With r2SCAN, we obtain for Ti3HfC3N (space group Amm2, #38) (in the unit cell of Ti3NbC3N) a DOS within ~0.2 eV of EF of 0.206 states/eV per atom. Calculations on HfPd5Zn (space group P4/mmm) (on the lattice of NbPd5Zn) with HSE06 yield a DOS within ~0.2 eV of EF of 0.282 states/eV per atom. Calculations on Na2Ga2STe3 (space group P3m1) with rVV10 yield a DOS within ~0.2 eV of EF of 0.948 states/eV per atom. Calculations on ScTiPt4Al2 intermetallic (space group P4/mmm, #123) with r2SCAN yield a DOS within ~0.2 eV of EF of 0.511 states/eV per atom. Calculations on TiVN (titanium vanadium nitride) (space group P3m1, #156) with LDA yield a DOS within ~0.2 eV of EF of 0.421 states/eV per atom and a Fermi-surface average of vF of 2.180 10⁵ m/s. Calculations on BaMg4Pb2Si (barium magnesium lead silicide) (space group P4/mmm, #123) with LDA yield a DOS within ~0.2 eV of EF of 0.339 states/eV per atom. Calculations on Al2Cu intermetallic (space group C2/c, #15) with HSE06 yield a DOS within ~0.2 eV of EF of 0.279 states/eV per atom. Calculations on SrCo2B2N (space group I4/mmm, #139) (at 5 gigapascals) with r2SCAN yield a DOS within ~0.2 eV of EF of 0.708 states/eV per atom. Calculations on ZrNbRu intermetallic (space group I4mm, #107) with HISS yield a DOS within ~0.2 eV of EF of 0.273 states/eV per atom, a Fermi-surface average of vF of 7.760 10⁵ m/s, a Hill shear modulus of 111.0 GPa, a polycrystalline Young's modulus (Hill) of 281.3 GPa, an elastic modulus C11 of 392.3 GPa and an elastic modulus C12 of 98.01 GPa. Calculations on ErInCu4 (space group F-43m) with LDA+U yield a DOS within ~0.2 eV of EF of 0.131 states/eV per atom, a DOS spin polarization near EF of -19.99 % and a largest local magnetic moment (spin contribution) of 2.938 μB. With PBEsol, we obtain for Sn2Si2CGe3 (space group Amm2, #38) (remark: doubtful: the k-mesh, or the interpolation on it, may be too coarse) a DOS within ~0.2 eV of EF of 0.171 states/eV per atom. With WC, we obtain for CoCuAl2 intermetallic (space group Fm-3m, #225) (in the unit cell of IrCuAl2) a DOS within ~0.2 eV of EF of 0.581 states/eV per atom, a Fermi-surface average of vF of 5.110 10⁵ m/s and a largest local magnetic moment (spin contribution) of 0.000 μB. Calculations on Sc3Pt2Zn intermetallic (space group P4/mmm, #123) with TM (remark: doubtful) yield a DOS within ~0.2 eV of EF of 0.526 states/eV per atom. Calculations on Pt7Pd (space group Fm-3m) with LDA yield a DOS within ~0.2 eV of EF of 1.781 states/eV per atom. With HSE06, we obtain for Ti2RuAl3 (space group P3m1) a DOS within ~0.2 eV of EF of 0.513 states/eV per atom. Calculations on CaPdGaGe (calcium palladium gallium germanide) (space group R3m, #160) with LDA yield a DOS within ~0.2 eV of EF of 0.434 states/eV per atom and a Fermi-surface average of vF of 5.993 10⁵ m/s. Calculations on V2C (vanadium carbide) (space group R-3m, #166) (in the unit cell of Mo2C) with GAM yield a DOS within ~0.2 eV of EF of 1.073 states/eV per atom, a Fermi-surface average of vF of 1.840 10⁵ m/s, a directionally averaged bare plasma frequency of 2.608 eV, an intraband plasma frequency ωp (E ∥ ab) of 2.499 eV, a free-carrier plasma energy in the c direction of 2.812 eV and a direction-averaged resistivity scaling figure of merit (ρ0λ) of 13.28 10⁻¹⁶ Ω m². With optB86b-vdW, we obtain for GeSb3 (space group R-3m, #166) a DOS within ~0.2 eV of EF of 0.414 states/eV per atom. With PBEsol, we obtain for NbIrCo intermetallic (space group P6_3/mmc, #194) (at 8 gigapascals) a DOS within ~0.2 eV of EF of 0.745 states/eV per atom. With AM05, we obtain for Zr6WPt intermetallic (space group I4/mmm, #139) a DOS within ~0.2 eV of EF of 1.161 states/eV per atom. Calculations on MgTaRh2 (space group Fm-3m) with WC yield a DOS within ~0.2 eV of EF of 0.767 states/eV per atom and a Fermi-surface average of vF of 3.083 10⁵ m/s. With AM05, we obtain for Fe3Si (iron silicide) (space group Fm-3m, #225) a DOS within ~0.2 eV of EF of 0.867 states/eV per atom, a Fermi-surface average of vF of 2.266 10⁵ m/s, a DOS spin polarization near EF of 2.81 % and a largest local magnetic moment (spin contribution) of 2.460 μB. Experimentally, it has an ordered moment of 1.35 μB (DO3 ordered, for Fe, polarized neutron diffraction). Calculations on Zn3ScS4 (zinc scandium sulfide) (space group Cmmm, #65) with r2SCAN+rVV10 yield a DOS within ~0.2 eV of EF of 0.332 states/eV per atom. Calculations on As3GaN4 (space group P-4m2, #115) with PBEsol (remark: doubtful) yield a DOS within ~0.2 eV of EF of 0.356 states/eV per atom. With r2SCAN+rVV10, we obtain for AgGeP (space group R3m, #160) (in the unit cell of NaGeP) a DOS within ~0.2 eV of EF of 0.245 states/eV per atom and a Fermi-surface average of vF of 4.765 10⁵ m/s. With PBEsol, we obtain for SrAu5 intermetallic (space group P6/mmm, #191) (remark: doubtful) a DOS within ~0.2 eV of EF of 0.396 states/eV per atom. With SCAN+rVV10, we obtain for MgYPt2 (space group Fm-3m) a DOS within ~0.2 eV of EF of 0.463 states/eV per atom and a Fermi-surface average of vF of 8.439 10⁵ m/s. With revTPSS, we obtain for Nb4CN (space group C2/m, #12) a DOS within ~0.2 eV of EF of 0.417 states/eV per atom. With SG4, we obtain for LiY4Zn2Al (space group R-3m) a DOS within ~0.2 eV of EF of 1.014 states/eV per atom. Calculations on V2Ni intermetallic (space group Fmmm, #69) with HSE06 yield a DOS within ~0.2 eV of EF of 0.671 states/eV per atom and a Fermi-surface average of vF of 4.538 10⁵ m/s. With mTASK, we obtain for HRhTe2 (space group Pmn2_1, #31) a DOS within ~0.2 eV of EF of 0.199 states/eV per atom. With HSE12+SOC, we obtain for YRu2GeSi (space group I4mm, #107) ((001) in-plane biaxial strain of +3%) (remark: doubtful: the average over energy may be far from the value at the Fermi level itself, and can even change the other way) a DOS within ~0.2 eV of EF of 0.334 states/eV per atom.